First-principles data

Formula & Space group & Case & Method & Remark & Result & experimental value \\
\hline
tetragonal NbGe2 & No. 139 & under biaxial strain of +1.5% in the (001) plane & r²SCAN+D3(BJ)-ATM+SOC & - & D(E) averaged from about 0.2 eV below to about 0.2 eV above E_F 0.304 states/eV per atom; Fermi velocity averaged over the Fermi surface 7.244 10⁵ m/s; energy difference ΔE with respect to the unstrained lattice 7.375 meV atom⁻¹; ⟨σ_∥⟩ (tension positive) 4.797 GPa & - \\
cubic Ca6In2O & No. 225 & - & r²SCAN+D3(BJ)-ATM & - & heat of formation -1.0 eV per atom & - \\
TiVCr2N4 & Pm & - & r2SCAN meta-GGA & doubtful & D(E) averaged from about 0.4 eV below to about 0.4 eV above E_F 0.514 states/eV per atom; E − E(Pmmm ordering) 2.490 meV atom⁻¹ & - \\
CdHg3S4 & I-42m & - & HSE06 hybrid DFT & - & calculated lowest direct band-gap energy E_dir 0.806 eV & - \\
Cu2SiSe3 & Cmc21 & - & HSE06 hybrid DFT & - & calculated lowest direct band-gap energy E_dir 1.871 eV; median photon energy hν for optical transitions 5.734 eV & - \\
trigonal Y2CAt2 & No. 164 & at the lattice parameters of In2CAt2 & rSCAN & doubtful: the gap is so narrow that the bands may be crossed or inverted & calculated lowest direct band-gap energy E_dir 0.959 eV & - \\
tetragonal CaC2 & No. 139 & under biaxial strain of -3.6% in the (110) plane & PET-OMAD-S (machine-learned potential) & - & average volume per atom 15 Å³/atom & unstrained CaC2 (P-1): volume = 16.32 Å³/atom (diffraction) \\
rhombohedral KZnN3O6 & No. 146 & at the lattice parameters of KCdN3O6 & CAM-B3LYP & - & calculated lowest direct band-gap energy E_dir 7.726 eV & - \\